Formula	Symmetry	System	Functional	Cell volume per atom [Å³ per atom]	experimental value
CuCoY2O6	R-3	-	r2SCAN meta-GGA	11	-
Cs2AgAuS2	P-6m2	P-6m2 order with 0% unlike pairs	PET-MAD-S 1.6 (machine-learned potential)	29	-
MoWCo4Ni2	Cmmm	-1.2% biaxial strain in the (010) plane	r2SCAN meta-GGA	11	-
B20 AlPd	-	-	r2SCAN meta-GGA	14	-
MgGa2Te4	C2	-	GGA-PBEsol	31	-
PtCoLaSi2	P4/nmm	-	HSE03	17	-
C6H28N6S6Pb2	P-1	-	MACE-MPA-0 (machine-learned potential)	12	-
AlZn2AgSc4	C2	-	GGA-PBEsol	19	-
Sn4CdMgO6	Pm	+2% biaxial strain in the (001) plane	MACE-MPA-0+D3(BJ) (machine-learned potential)	18	-
C22H2F10O2S3	P-1	-	rVV10	12	volume 12.86 Å³/atom (150 K, diffraction)
Ru5Ni2Si4	P3m1	-	GGA-PBEsol	13	-
SbGa4NAs4	R3m	-	HSE06 hybrid DFT	22	-